DFT results

| compound | symmetry | method | result | experimental value |
|---|---|---|---|---|
| orthorhombic ordered GeTe₀.₂₅Se₀.₇₅ | Pmn2₁ | HSE06 | calculated least direct gap 0.94 eV | - |
| CsGdO2 | P63/mmc | HSE06 | calculated least direct gap 4.20 eV; calculated band gap with spin-orbit coupling 4.16 eV | - |
| LaAsN2 | P21/c | HSE06 | calculated least direct gap 1.88 eV; calculated band gap with spin-orbit coupling 1.70 eV | - |
| rhombohedral ordered Hg₀.₅Cd₀.₅Te₀.₅Se₀.₅ | R3m | HSE06+D3 | calculated least direct gap 0.48 eV; calculated band gap with spin-orbit coupling 0.18 eV; density 7.05 g/cm³; energy above competing phases 39 meV/atom | - |
| tetragonal Cd₂Cu₃In₃S₁₆Si₄ | P4̄ | HSE06 | calculated least direct gap 2.82 eV; calculated band gap with spin-orbit coupling 2.62 eV | - |
| ZnTcO3F3 | R3 | HSE06 | calculated least direct gap 4.18 eV; calculated band gap with spin-orbit coupling 3.89 eV | - |
| orthorhombic PtSSi | Pca2₁ | HSE06 | calculated least direct gap 2.35 eV; calculated band gap with spin-orbit coupling 1.84 eV | - |
| orthorhombic Rb₂Se₃V | Fmmm | HSE06 | calculated least direct gap 2.31 eV; calculated band gap with spin-orbit coupling 2.19 eV | - |
| hexagonal Bi₂Ge₂Te₅ | P3̄m1 | HSE06 | calculated least direct gap 1.03 eV; calculated band gap with spin-orbit coupling 0.12 eV | - |
| monoclinic GeO₄Y₂ | C2/m | PBEsol | calculated least direct gap 1.08 eV; calculated band gap with spin-orbit coupling 1.09 eV | - |
| monoclinic F₇K₂Nb | P2₁/c | HSE06 | calculated least direct gap 6.96 eV | - |
| orthorhombic N₃WY | Pnma | HSE06 | calculated least direct gap 3.19 eV; calculated band gap with spin-orbit coupling 3.11 eV; density 7.09 g/cm³; energy above competing phases -119 meV/atom | - |
| VO2F·H2O | Pc | r2SCAN+D4 | calculated least direct gap 2.48 eV | - |
| HfNCl | R-3m | HSE06 | calculated least direct gap 3.64 eV | smallest direct gap 4.0 eV (powder, optical spectroscopy) |
| orthorhombic S₃Sc₂ | Pnma | HSE06 | calculated least direct gap 1.14 eV | S3Sc2 (Fddd): band gap 2.78 eV |
| CsHfReN4 | R-3m | HSE06 | calculated least direct gap 3.16 eV | - |
| Ca4SiTe2 | I-42d | HSE06 | calculated least direct gap 1.76 eV | - |
| rhombohedral Ba₂O₆WZn | R3̄m | HSE06 | calculated least direct gap 4.56 eV | - |
| trigonal MgO₆PbTe | P3̄1c | HSE06 | calculated least direct gap 2.98 eV; calculated band gap with spin-orbit coupling 2.95 eV | - |
| monoclinic Cs₂Se₄SnZn | C2/c | HSE06 | calculated least direct gap 1.90 eV | - |
| cubic MoO₃ | Pa3̄ | r2SCAN+U | calculated least direct gap 2.37 eV | MoO3 (orthorhombic alpha-MoO3, Pnma): smallest direct gap 3.2 eV (nanostructure, diffuse reflectance spectroscopy) |
| orthorhombic H₂SSi | Amm2 | HSE06 | calculated least direct gap 4.65 eV | - |
| monoclinic H₂LiP₃ | Cc | HSEsol | calculated least direct gap 2.71 eV; density 1.72 g/cm³; energy above competing phases 33 meV/atom | - |
| rhombohedral AsGaSeSi | R3m | HSE06 | calculated least direct gap 2.27 eV; calculated band gap with spin-orbit coupling 1.64 eV | - |